First-principles data

PET-MAD-S 1.6 (machine-learned potential) predicts that CdPb3Se4 [R-3m] has a volume per atom of 27.8 Å3/atom.
In the lab, unstrained GaN (P63mc) shows a volume of 11.52 Å³/atom (diffraction). DFT-PBEsol predicts that GaN (-2% axial strain in the [1-100] direction) has a volume per atom of 11.2 Å3/atom.
SevenNet-l3i5 (machine-learned potential) predicts that NbPb2BiO6 [Pmm2] has a volume per atom of 17.8 Å3/atom.
CHGNet 0.3.0 (machine-learned potential) predicts that TaBiBa2O6 [I4/m] has a volume per atom of 16.3 Å3/atom.
DFT-PBEsol gives Co3RuSi8 [C2/m] (external pressure of 3 GPa) a volume per atom of 12.8 Å3/atom.
DFT-PBEsol gives AlGa5N6 [Cm] (+2.4% (010) biaxial strain) a volume per atom of 11.6 Å3/atom.
DFT-PBEsol predicts that PtCoFe [C2/m] (+1% (100) biaxial strain) has a volume per atom of 12.7 Å3/atom.
rev-vdW-DF2 predicts that NbSn2S3Se3 [P3m1] has a volume per atom of 23.3 Å3/atom.
DFT-PBE predicts that SnCdCu2Te4 [I-42m] has a volume per atom of 31.2 Å3/atom.
In the lab, unstrained La2O2S (P-3m1) shows a volume of 19.70 Å³/atom (diffraction). SevenNet-0 (machine-learned potential) gives hexagonal La2O2S (+2.4% (10-10) biaxial strain) a volume per atom of 20.4 Å3/atom.
PET-OMat-S (machine-learned potential) gives ReBa3H7 [P63/mmc] a volume per atom of 18.6 Å3/atom.
PET-OMAD-S+D3(BJ) (machine-learned potential) predicts that Sn2S3Se [P3m1] (+1.5% (0001) biaxial strain) has a volume per atom of 22.1 Å3/atom.